compound  symmetry  system  measured  method  remark  result
ZrCd  P4/nmm  (001) surface, 8.9 Å film  -  DFT (PBEsol)  -  work function φ 4.11 eV
I₄STl₆  P4/mnc, no. 128  -  band gap = 2.04 eV (direct)  DFT (PBEsol)  -  computed maximum gap around the Fermi energy 1.336 eV; computed occupied-unoccupied gap 1.336 eV
Co₂InIr₂Ti₂Zn  P4̄m2, no. 115  -  -  PBEsol+DMFT  -  maximum dynamically screened moment of a d shell in the paramagnetic state 0.524 μB; max. instantaneous d moment 1.562 μB
Cu₇In₆(101̄1)  R3̄m, no. 166  8.9 Å thick layer  -  HSE06 hybrid DFT  -  computed band gap E_g 0.00 eV
Al₂Ti  P6₃/mmc, no. 194  neutral Al vacancy defect (site 2 of 2), 36-atom simulation cell, Ti-rich chemical potentials  -  r2SCAN meta-GGA  -  defect formation energy 0.63 eV
BrCl₂Tl  Cm, no. 8  -  -  PET-OMat-S+D3(BJ) (machine-learned potential)  -  lowest optical-branch frequency at the BZ center (negative for an imaginary mode) 33.15 cm^-1
Nb4AlGeC2  P-6m2  Bi substituting for Ge, 25% Bi  -  OFR2  -  density of electronic states g(E) within roughly 0.4 eV on either side of the Fermi level 0.444 states/eV per atom
AuLa₂Si₂Zn(112̄0)  P6̄m2, no. 187  10.6 Å thick layer  -  DFT (PBEsol)  -  surface energy σ 1.35 J/m2
Al₂CuNi₂  P3m1, no. 156  -  -  r2SCAN meta-GGA  -  density of electronic states g(E) within roughly 0.2 eV on either side of the Fermi level 0.499 states/eV per atom
BaMg₂O₈P₂  R3̄, no. 148  As incorporated on the P sublattice, 25% As-doped  -  HISS+SOC  -  computed maximum gap around the Fermi energy 7.950 eV; computed occupied-unoccupied gap 7.950 eV
Ag₄AuSb₂Sn  P4̄m2, no. 115  -  -  r2SCAN+rVV10  -  density of electronic states g(E) within roughly 0.4 eV on either side of the Fermi level 0.332 states/eV per atom
alpha-ThSi2-type lanthanum digermanide  -  Al incorporated on the Ge sublattice, 1 out of 20  -  DFT-LDA  doubtful: it includes the strain energy of another functional's geometry  substitutional energy 0.01 eV
NiCu3  I4/mmm  -  -  r2SCAN meta-GGA  -  density of electronic states g(E) within roughly 0.4 eV on either side of the Fermi level 0.559 states/eV per atom
AuCuS₃Se(001)  P2₁/m, no. 11  22.9 Å thick layer  -  r2SCAN meta-GGA  -  ionization potential 5.22 eV
Al2GeSiO7  Cc  neutral Ge-on-Si antisite, 44-atom cell, from the pure elements  -  MS-B86bl  doubtful: it includes the strain energy of another functional's geometry  defect formation energy 3.46 eV
Mg2GeO4  R-3  -  Mg2GeO4 (Fd-3m): volume = 10.01 Å³/atom (diffraction)  rigid-ion Morse (force field)  -  volume 13.6 Å^3/atom
LiSe₂V(112̄0)  R3m, no. 160  6.7 Å thick layer  -  HSE06 hybrid DFT  -  computed direct band gap 1.306 eV
WMoSSe3  Pm  sheet, 2 layers  -  rev-vdW-DF2  doubtful  electron band mass 0.65 m0
AlAsC₂Mn₄  P6̄m2, no. 187  -  -  r2SCAN meta-GGA  -  lattice parameter a 2.962 angstrom; c 12.04 angstrom
PtTi₂  I4/mmm, no. 139  Co incorporated on the Pt sublattice, 1 out of 9  -  MACE-MPA-0 (machine-learned potential)  -  substitutional energy 1.54 eV
Zr2TiNi4Sb4  I-42m  Pb substituting for Sb (site 1 of 2), 1 in 12  -  optB86b-vdW  doubtful: it includes the strain energy of another functional's geometry  substitutional energy 1.55 eV
CGa₂Nb₃  P4₁32, no. 213  -  -  r2SCAN+D3(BJ)  -  volume 14.4 Å^3/atom
Cd₂Mg₂S₃Se  Cm, no. 8  -  -  DFT (PBEsol)  -  volume 24.4 Å^3/atom
Co₈Fe₄GeSi₃  Pm3̄m, no. 221  -  -  DFT (PBEsol)  -  density 8.184 g/cm³; mean nearest-neighbour (NN) spacing 2.398 angstrom; lattice parameter a 5.570 angstrom; avg. distance from Ge to its 8 NNs 2.439 angstrom; avg. distance from Si to its 8 NNs 2.403 angstrom
HfAs  R3m  Zr substituting for Hf (site 2 of 2), 1 in 14  -  rev-vdW-DF2  -  density of electronic states g(E) within roughly 0.4 eV on either side of the Fermi level 0.288 states/eV per atom
Fe3Ni4Ga  I4/mmm  (100) surface, 5.3 Å film  -  DFT (PBEsol)  -  net spin moment 1.28 μB per atom
Al  Immm  Ir substituting for Al, 1 in 48  -  DFT (PBEsol)  -  density of electronic states g(E) within roughly 0.4 eV on either side of the Fermi level 0.401 states/eV per atom
tantalum disulfide  R3̄m, no. 166  Ga incorporated on the Ta sublattice, 1 out of 8  -  r2SCAN+D3(BJ)  -  lattice parameter a 3.404 angstrom; c 35.58 angstrom; average distance from the dopant site to its 6 nearest neighbors 2.436 angstrom; relative variation of the volume per atom 1.178 %
AgCuScY(110)  F4̄3m, no. 216  4.8 Å thick layer  -  r2SCAN meta-GGA  -  mean nearest-neighbour (NN) spacing 2.685 angstrom; vertical distance between the film's topmost and bottommost nuclei 3.004 angstrom; shortest interatomic distance d_min 2.606 angstrom
ordered Sn₀.₂Ge₀.₈  C2/m, no. 12  -  -  r2SCAN meta-GGA  -  lattice parameter a 7.155 angstrom; unit cell dimension b 4.136 angstrom; c 17.24 angstrom
LaYMn2Al6  Fm-3m  -  -  r2SCAN meta-GGA  -  density 4.371 g/cm³; mean nearest-neighbour (NN) spacing 2.470 angstrom; lattice parameter a 9.122 angstrom; avg. distance from La to its 12 NNs 3.225 angstrom; avg. distance from Y to its 12 NNs 3.225 angstrom
Ba₃O₉Ru₂Zr  P6₃/mmc, no. 194  neutral Ba vacancy defect (site 1 of 2), supercell size: 30 atoms  -  DFT (PBEsol)  -  density of electronic states g(E) within roughly 0.4 eV on either side of the Fermi level 0.469 states/eV per atom